First-principles data

## Hf2ZrGeSi2N8 (space group C2), uniaxial [010] strain of -1%
HSE06@PBE results
calculated electronic band gap: 2.95 eV

## hexagonal Mg2Ni, 10 GPa
r²SCAN results
electronic density of states near the Fermi level (within about 0.4 eV): 0.425 states/eV per atom

## AuCu3-type YSn3 (space group Pm-3m)
GGA-PBEsol results
⟨v_F⟩: 7.239 10⁵ m/s
polycrystalline shear modulus in the Voigt-Reuss-Hill approximation: 21.62 GPa
E_Hill: 58.46 GPa
elastic tensor component C11: 81.19 GPa
elastic tensor component C12: 58.35 GPa
elastic tensor component C44: 33.09 GPa

## PtPdTe2Se2 (space group Pm), 1 GPa
GGA-PBE results
mean atomic volume: 22.6 Å^3/atom

## Ge3Si5C4 (space group P3m1), 3 GPa
GGA-PBE results
remark: doubtful: the k-mesh, or the interpolation on it, may be too coarse
electronic density of states near the Fermi level (within about 0.4 eV): 0.238 states/eV per atom

## B20 CoSi (space group P2_13), uniaxial ε_[001] = +2%, ε_⊥ = 0
GFN1-xTB (tight binding) results
lowest zone-center optical phonon frequency (negative if imaginary): 155.3 cm^-1

## Sr2ZrTiO6 (space group P4/mmm)
HSE results
calculated electronic band gap: 3.35 eV

## rhombohedral BaTiO3 (space group R3m), [0001], [11-20] shear strain component = +3%
SevenNet-l3i5+D3(BJ) (machine-learned potential) results
energy relative to the unstrained structure: 1.273 meV per atom
shear stress σ_s: 0.958 GPa

## Sn3N4 (space group I-43d)
GGA-PBEsol results
bulk elastic modulus: 76 GPa
expt.: Sn3N4 (γ, spinel, Fd-3m): bulk modulus 149 GPa (equation of state)

## BAl3N4 (space group Cm)
SCAN results
calculated minimum vertical band gap: 4.529 eV

## KCo2Al9 (space group P6/mmm)
LAK results
electronic density of states near the Fermi level (within about 0.4 eV): 0.265 states/eV per atom

## RbCaHfNbO6 (space group F-43m)
DFT-LDA results
m_e*: 0.47 m0

## W3MoO12 (space group I4mm), biaxially strained by -2% in the (001) plane
GGA-PBEsol results
relative change in the (001) interplanar spacing: 2.164 %

## SnSSe, ultrathin sheet
HSE06@PBE results
calculated electronic band gap: 1.63 eV

## MgHgS2 (space group R3m), +3% biaxial (0001) strain at constant perpendicular cell length
r²SCAN results
energy relative to the unstrained structure: 17.50 meV per atom
average in-plane normal stress (+ tensile, − compressive): 3.675 GPa

## BaHfSi3O9 (space group P-6c2), +1.6% biaxial (0001) strain at constant perpendicular cell length
HSE06@PBE results
calculated minimum vertical band gap: 6.476 eV

## Si4C (space group C2/m), 6 GPa
Tersoff (force field) results
remark: doubtful: it relaxed to a cell whose proportions differ from the given one's by over 8%
mean atomic volume: 14.9 Å^3/atom

## B3 AlAs
SevenNet-0 (machine-learned potential) results
mean atomic volume: 23.5 Å^3/atom
expt.: volume 22.67 Å³/atom (diffraction)

## CuInO2 (space group P4mm), at 8 GPa
PBE+D3(BJ) results
calculated electronic band gap: 0.00 eV

## MoN (space group P6_3/mmc), +1.6% biaxial (0001) strain at constant perpendicular cell length
r²SCAN results
electronic density of states near the Fermi level (within about 0.2 eV): 0.382 states/eV per atom
energy relative to the unstrained structure: 12.91 meV per atom
average in-plane normal stress (+ tensile, − compressive): 12.54 GPa

## CsCoV2O7 (space group P2/c)
PBE+U results
net spin moment: 0.00 μ_B/atom

## Ti3Al5 (space group Pmmm), biaxially strained by +1% in the (010) plane
PET-MAD-S 1.6 (machine-learned potential) results
mean atomic volume: 16.0 Å^3/atom

## GeSi2N4 (space group Pm), biaxially strained by -2.4% in the (100) plane
GGA-PBE results
average in-plane normal stress (+ tensile, − compressive): -10.19 GPa

## InS (space group C2/m)
vdW-DF-cx results
calculated electronic band gap: 0.24 eV
expt.: InS (orthorhombic, Pnnm): band gap 1.9 eV

## K2ClBr (space group P4/mmm)
GGA-PBE results
polycrystalline shear modulus in the Voigt-Reuss-Hill approximation: 7.36 GPa
E_Hill: 19.30 GPa
elastic tensor component C11: 43.23 GPa
elastic tensor component C12: 3.79 GPa
elastic tensor component C13: 4.15 GPa

## Bi2SbTe3 (space group P3m1), +1% biaxial strain in the (0001) plane
PBE+D3(BJ) results
mean atomic volume: 33.0 Å^3/atom

## AlN (space group F-43m)
PET-OMat-S+D3(BJ) (machine-learned potential) results
remark: without LO-TO splitting
highest-frequency Γ mode without LO–TO splitting: 655 cm^-1
expt.: AlN (F-43m): highest zone-centre phonon 646 cm⁻¹ (film, infrared spectroscopic ellipsometry)

## ScInN2 (space group R-3m)
TPSS results
formation energy per atom: -0.87 eV/atom

## MnFeGe2 (space group P2_1), uniaxial [100] strain of -1.6%
DFT-LDA results
electronic density of states near the Fermi level (within about 0.2 eV): 0.901 states/eV per atom
spin polarization near the Fermi level: -42.80 %
maximum local spin moment: 1.815 μ_B

## Pt3LiPd (space group P2/m)
SCAN results
electronic density of states near the Fermi level (within about 0.4 eV): 0.742 states/eV per atom

## H2FeO2, ultrathin sheet, ε_biax = +0.5% in plane
r²SCAN results
net spin moment: 0.80 μ_B/atom

## Zr3C2 (space group P6_3/mmc), 4 GPa
GGA-PBEsol results
electronic density of states near the Fermi level (within about 0.2 eV): 0.214 states/eV per atom